ordered Ni3Zn0.5Cd0.5 (space group P-6m2) was studied in DFT (r2SCAN), where its mass density equals 9.239 g cm⁻³, its nearest-neighbor distance averaged over all atoms equals 2.492 angstrom, its cell parameter a equals 5.157 angstrom, its unit cell dimension c equals 4.136 angstrom and its ⟨dNN⟩ (Cd site, 12-fold coordination) equals 2.591 angstrom. Within DFT (r2SCAN), Li2SiSe2S (space group Cmc2_1) is found to have a mass density of 2.958 g cm⁻³, a nearest-neighbor distance averaged over all atoms of 2.313 angstrom, a cell parameter a of 12.32 angstrom, a length of lattice vector b of 7.020 angstrom, a unit cell dimension c of 6.021 angstrom and a ⟨dNN⟩ (Li site, 4-fold coordination) of 2.552 angstrom. Within DFT (r2SCAN), Al5Zn (space group Pmma) is found to have a mass density of 3.491 g cm⁻³, a nearest-neighbor distance averaged over all atoms of 2.712 angstrom, a cell parameter a of 8.978 angstrom, a length of lattice vector b of 2.753 angstrom, a unit cell dimension c of 7.709 angstrom and a mean radius of the first coordination shell around the aluminum site of 2.843 angstrom. Within DFT (r2SCAN), NaRuO3 (space group R-3m) is found to have a mass density of 4.517 g cm⁻³, a nearest-neighbor distance averaged over all atoms of 2.038 angstrom, a cell parameter a of 5.314 angstrom, a unit cell dimension c of 15.52 angstrom and a ⟨dNN⟩ (Na site, 9-fold coordination) of 2.682 angstrom. V6RhGa (space group Pm-3) (biaxially strained by -0.75% in the (110) plane) was studied in DFT (r2SCAN), where its mass density equals 7.466 g cm⁻³, its nearest-neighbor distance averaged over all atoms equals 2.419 angstrom, its smallest first-neighbour distance of gallium equals 2.647 angstrom, its largest Ga–ligand distance in the first coordination shell equals 2.670 angstrom and its (110) out-of-plane strain equals 0.673 %. Pd3In2 (space group Fddd) was studied in DFT (r2SCAN), where its mass density equals 10.37 g cm⁻³, its nearest-neighbor distance averaged over all atoms equals 2.708 angstrom, its cell parameter a equals 3.004 angstrom, its length of lattice vector b equals 9.366 angstrom, its unit cell dimension c equals 25.00 angstrom and its ⟨dNN⟩ (Pd site, 8-fold coordination) equals 2.814 angstrom. Ta2WAl (space group P4/mmm) was studied in DFT (r2SCAN), where its mass density equals 14.14 g cm⁻³, its nearest-neighbor distance averaged over all atoms equals 2.797 angstrom, its cell parameter a equals 3.338 angstrom, its unit cell dimension c equals 6.036 angstrom and its ⟨dNN⟩ (Ta site, 14-fold coordination) equals 2.986 angstrom. Experiment gives Ni3Se2 (rhombohedral, R32) a density of 7.287 g/cm³ (X-ray density). Ni3Se2 (space group Cmcm) was studied in DFT (r2SCAN), where its mass density equals 8.068 g cm⁻³, its nearest-neighbor distance averaged over all atoms equals 2.400 angstrom, its cell parameter a equals 3.428 angstrom, its length of lattice vector b equals 11.46 angstrom, its unit cell dimension c equals 6.999 angstrom and its mean radius of the first coordination shell around the selenium site equals 2.468 angstrom. Within DFT-PBEsol, Hg4AgCuAl2 (space group R-3m) is found to have a mass density of 11.39 g cm⁻³, a nearest-neighbor distance averaged over all atoms of 2.786 angstrom, a cell parameter a of 4.569 angstrom, a unit cell dimension c of 24.86 angstrom and a ⟨dNN⟩ (Hg site, 14-fold coordination) of 3.100 angstrom. Within DFT (r2SCAN), Nb3CoNi2Si3 (space group P3m1) is found to have a mass density of 6.572 g cm⁻³, a nearest-neighbor distance averaged over all atoms of 2.395 angstrom, a cell parameter a of 3.849 angstrom, a unit cell dimension c of 10.62 angstrom and a mean radius of the first coordination shell around the niobium site of 2.614 angstrom. Within rev-vdW-DF2, GaIn3N2Sb2 (space group Pm) is found to have a mass density of 6.651 g cm⁻³, a nearest-neighbor distance averaged over all atoms of 2.282 angstrom, a cell parameter a of 5.876 angstrom, a length of lattice vector b of 3.269 angstrom, a unit cell dimension c of 8.917 angstrom and a lattice angle β of the conventional cell of 91.56 degrees. Within hybrid DFT (HSE06), ordered In0.8Al0.2P0.6Sb0.2As0.2 (space group Cc) (P1 ordering, 100% unlike pairs) is found to have a mass density of 4.829 g cm⁻³, a nearest-neighbor distance averaged over all atoms of 2.531 angstrom, a cell parameter a of 7.318 angstrom, a length of lattice vector b of 21.16 angstrom, a unit cell dimension c of 7.318 angstrom and a lattice angle β of the conventional cell of 109.7 degrees. BaAg2AlTe4 (space group I-42m) was studied in DFT (r2SCAN), where its mass density equals 5.774 g cm⁻³, its nearest-neighbor distance averaged over all atoms equals 2.793 angstrom, its cell parameter a equals 7.646 angstrom, its unit cell dimension c equals 8.761 angstrom and its ⟨dNN⟩ (Te site, 3-fold coordination) equals 2.771 angstrom. Within DFT (r2SCAN), Cu3Bi (space group Pmmn) is found to have a mass density of 10.28 g cm⁻³, a nearest-neighbor distance averaged over all atoms of 2.561 angstrom, a cell parameter a of 4.175 angstrom, a length of lattice vector b of 5.413 angstrom, a unit cell dimension c of 5.712 angstrom and a ⟨dNN⟩ (Bi site, 12-fold coordination) of 2.986 angstrom. Within DFT (r2SCAN), La2NAs (space group P4/nmm) is found to have a mass density of 6.100 g cm⁻³, a nearest-neighbor distance averaged over all atoms of 2.567 angstrom, a cell parameter a of 4.670 angstrom, a unit cell dimension c of 9.155 angstrom and a ⟨dNN⟩ (As site, 14-fold coordination) of 3.566 angstrom. Within r2SCAN+D3(BJ), GaBiS (space group C2/m) is found to have a mass density of 6.377 g cm⁻³, a nearest-neighbor distance averaged over all atoms of 2.473 angstrom, a cell parameter a of 12.06 angstrom, a length of lattice vector b of 3.890 angstrom, a unit cell dimension c of 7.429 angstrom and a lattice angle β of the conventional cell of 111.8 degrees. Within r2SCAN+D3(BJ), SiP2O6F2 (space group P-3) is found to have a mass density of 3.027 g cm⁻³, a nearest-neighbor distance averaged over all atoms of 1.535 angstrom, a cell parameter a of 4.728 angstrom, a unit cell dimension c of 6.349 angstrom and a ⟨dNN⟩ (Si site, 6-fold coordination) of 1.761 angstrom. Within DFT (r2SCAN), YZr8 (space group P6/mmm) is found to have a mass density of 6.306 g cm⁻³, a nearest-neighbor distance averaged over all atoms of 2.941 angstrom, a cell parameter a of 8.807 angstrom, a unit cell dimension c of 3.209 angstrom and a ⟨dNN⟩ (Y site, 14-fold coordination) of 3.375 angstrom. Ca3Hf2Se7 (space group I4/mmm) was studied in hybrid DFT (HSE06), where its mass density equals 5.220 g cm⁻³, its nearest-neighbor distance averaged over all atoms equals 2.691 angstrom, its cell parameter a equals 5.144 angstrom, its unit cell dimension c equals 24.76 angstrom and its mean radius of the first coordination shell around the calcium site equals 3.470 angstrom. Within DFT (r2SCAN), VCo3Se6 (space group R-3) is found to have a mass density of 6.518 g cm⁻³, a nearest-neighbor distance averaged over all atoms of 2.401 angstrom, a cell parameter a of 6.161 angstrom, a unit cell dimension c of 16.31 angstrom and a ⟨dNN⟩ (Co site, 6-fold coordination) of 2.394 angstrom. Within DFT (r2SCAN), W2AlC (space group P6_3/mmc) is found to have a mass density of 12.83 g cm⁻³, a nearest-neighbor distance averaged over all atoms of 2.286 angstrom, a cell parameter a of 2.982 angstrom, a unit cell dimension c of 13.67 angstrom and a ⟨dNN⟩ (W site, 3-fold coordination) of 2.123 angstrom. In experiments on LuAgO2 (R-3m), a = 3.409, c = 18.588 Å (powder XRD). Within hybrid DFT (HSE06), delafossite LuAgO2 is found to have a mass density of 8.195 g cm⁻³, a nearest-neighbor distance averaged over all atoms of 2.112 angstrom, a cell parameter a of 3.438 angstrom, a unit cell dimension c of 18.69 angstrom and a ⟨dNN⟩ (Ag site, 2-fold coordination) of 2.068 angstrom. ordered Mg0.25Hg0.75Se0.5Te0.5 (space group P3m1) was studied in DFT (r2SCAN), where its mass density equals 6.711 g cm⁻³, its nearest-neighbor distance averaged over all atoms equals 2.725 angstrom, its cell parameter a equals 4.496 angstrom, its unit cell dimension c equals 14.69 angstrom and its ⟨dNN⟩ (Hg site, 4-fold coordination) equals 2.749 angstrom. Within DFT-PBEsol, ScCoC (space group P42/mmc) (spins alternating (100) planes) is found to have a mass density of 5.109 g cm⁻³ and a nearest-neighbor distance averaged over all atoms of 1.952 angstrom. Cs2SrSnGeS4 (space group Cm) was studied in DFT (r2SCAN), where its mass density equals 4.000 g cm⁻³, its nearest-neighbor distance averaged over all atoms equals 2.745 angstrom, its cell parameter a equals 17.66 angstrom, its length of lattice vector b equals 4.051 angstrom, its unit cell dimension c equals 8.791 angstrom and its lattice angle β of the conventional cell equals 117.3 degrees. Within DFT (r2SCAN), ordered Cs0.5Rb1.5IrSb2 (space group Amm2) is found to have a mass density of 5.332 g cm⁻³, a nearest-neighbor distance averaged over all atoms of 2.968 angstrom, a cell parameter a of 7.190 angstrom, a length of lattice vector b of 9.054 angstrom, a unit cell dimension c of 12.06 angstrom and a ⟨dNN⟩ (Ir site, 4-fold coordination) of 2.643 angstrom. Within DFT (r2SCAN), Mg2Co2Si3 (space group C2/m) is found to have a mass density of 4.338 g cm⁻³, a nearest-neighbor distance averaged over all atoms of 2.345 angstrom, a cell parameter a of 9.170 angstrom, a length of lattice vector b of 3.670 angstrom, a unit cell dimension c of 6.380 angstrom and a lattice angle β of the conventional cell of 116.6 degrees. Within DFT-PBEsol, Sc4Pt3Zn (space group P4/mmm) is found to have a mass density of 9.893 g cm⁻³, a nearest-neighbor distance averaged over all atoms of 2.823 angstrom, a cell parameter a of 3.308 angstrom, a unit cell dimension c of 12.74 angstrom and a ⟨dNN⟩ (Pt site, 8-fold coordination) of 2.821 angstrom. Within DFT (r2SCAN), NbPt8 (space group I4/mmm) is found to have a mass density of 19.73 g cm⁻³, a nearest-neighbor distance averaged over all atoms of 2.752 angstrom, a cell parameter a of 8.407 angstrom, a unit cell dimension c of 3.938 angstrom and a ⟨dNN⟩ (Pt site, 8-fold coordination) of 2.778 angstrom. K2ZrTaC6 (space group Fm-3m) was studied in DFT (r2SCAN), where its mass density equals 4.207 g cm⁻³, its nearest-neighbor distance averaged over all atoms equals 2.322 angstrom, its cell parameter a equals 8.737 angstrom and its ⟨dNN⟩ (C site, 2-fold coordination) equals 2.184 angstrom. VPt2 (space group I4_1/amd) was studied in DFT-PBEsol, where its mass density equals 17.23 g cm⁻³, its nearest-neighbor distance averaged over all atoms equals 2.664 angstrom, its cell parameter a equals 3.854 angstrom, its unit cell dimension c equals 22.90 angstrom and its ⟨dNN⟩ (V site, 12-fold coordination) equals 2.705 angstrom. Measurements on unstrained KTaO3 (cubic perovskite, Pm-3m) find a density of 7.012 g/cm³. Within hybrid DFT (HSE06), cubic KTaO3 (biaxially strained by +0.5% in the (110) plane) is found to have a mass density of 6.971 g cm⁻³, a nearest-neighbor distance averaged over all atoms of 2.160 angstrom, a smallest first-neighbour distance of tantalum of 1.996 angstrom, a largest Ta–ligand distance in the first coordination shell of 2.004 angstrom and a (110) out-of-plane strain of -0.326 %.